## FeGeTe3 in Pmn21
r2SCAN+rVV10 results
theoretical band gap: 0.1 eV

## Ti2Co2NiCuInGa in Pmm2
DFT (r2SCAN) results
bulk modulus: 158 GPa

## V8ReGe in P2/m
DFT (PBEsol) results
volume: 13 Å³/atom

## Zn4SbSe2Br in I-42m
DFT (r2SCAN) results
density: 5.08 g/cm³
cohesive energy: 2.45 eV/atom

## NiPd4 in R-3m
DFT (r2SCAN) results
largest atomic moment: 1.14 μB
magnetisation: 0.38 T
size of the spin polarisation at Fermi level: 60 %
lead of parallel spins over the best other order: 22 meV per magnetic atom

## Mn4OsIr2Ga in I-4m2
DFT (r2SCAN) results
bulk modulus: 182 GPa

## As2TeSeS in Cc
r2SCAN+rVV10 results
volume: 29 Å³/atom

## Mn5Fe5Si6 in Amm2
DFT (r2SCAN) results
mass that the first step takes up as S: 22.2 %

## Y2Fe3CoGe4(104) in P-4m2
DFT (r2SCAN) results
surface energy: 1.3 J/m2

## Sr2Zn4Mn2As2Te5 in I-4m2
r2SCAN+rVV10 results
theoretical band gap: 1.0 eV

## VBrF2 in P4/mmm
r2SCAN+U results
theoretical band gap: 0.8 eV

## BaBe(BF4)F3(001) in P21
DFT (r2SCAN) results
surface energy: 0.3 J/m2

## Cu3GaO3 in P63/mmc
DFT (r2SCAN) results
density: 6.46 g/cm³
energy above competing phases: 276 meV/atom
cohesive energy: 4.10 eV/atom
states at Fermi level: 0.30 per eV per atom

## TeS2 in P-3m1
hybrid DFT (HSE06) results
theoretical band gap: 0.7 eV

## SnGeS2(001) in P21
DFT (r2SCAN) results
surface energy: 0.2 J/m2

## Mg2SbSe3Br in P-3m1
hybrid DFT (HSE06) results
theoretical least direct gap: 1.76 eV

## Co3Zn3C in Fd-3m, double counting: fixed, bands: pbesol, kelvin: 600
PBEsol+DMFT at 600 K with a fixed double counting results
magnetic ions' share of the states at the poorer edge of the gap by DMFT, taken as 0 if there is no gap or a wide band sets it: 0.00 %

## CaV2O6 in C2/m
r2SCAN+rVV10 results
energy of formation: -2.9 eV/atom

## Cu3MgSi4O12 in P2/m
r2SCAN+U results
remark: the magnetic order is undecided
net moment: 0.0 μB/atom

## LiLa2In3 in P6/mmm
DFT (r2SCAN) results
net moment: 0.1 μB/atom

## Nb2WCoB3 in Cmcm
DFT (r2SCAN) results
remark: the magnetic order is undecided
net moment: 0.0 μB/atom

## cubic RuTe2
hybrid DFT (HSE06) results
theoretical band gap: 0.7 eV
lab value: band gap = 0.39 eV (single crystal, optical absorption)

## Sr2Gd2O5 in C2/m
DFT (r2SCAN) results
volume: 17 Å³/atom

## infinite-layer SrCuO2
r2SCAN+U results
net moment: 0.0 μB/atom

## CrIr2Ag in P4/mmm
DFT (r2SCAN) results
largest atomic moment: 2.86 μB
magnetisation: 0.16 T
lead of parallel spins over the best other order: -140 meV per magnetic atom

## Ti6Ge in P21/m
DFT (r2SCAN) results
net moment: 0.0 μB/atom

## Zn3HfO5 in Pca21
DFT (r2SCAN) results
theoretical band gap: 2.0 eV

## GaNb3N6 in Pna21
DFT (r2SCAN) results
volume: 12 Å³/atom

## NbCr2C2(132) in Cmcm
DFT (r2SCAN) results
surface energy: 2.3 J/m2

## MnFeSc2O6 in P321
r2SCAN+U results
remark: the magnetic order is undecided
largest atomic moment: 3.88 μB
magnetisation: 0.32 T
lead of parallel spins over the best other order: -117.9 meV per magnetic atom

## HfWO5 in Cc
r2SCAN+rVV10 results
volume: 12 Å³/atom

## ScAg2Sn in P63/mmc
DFT (r2SCAN) results
volume: 20 Å³/atom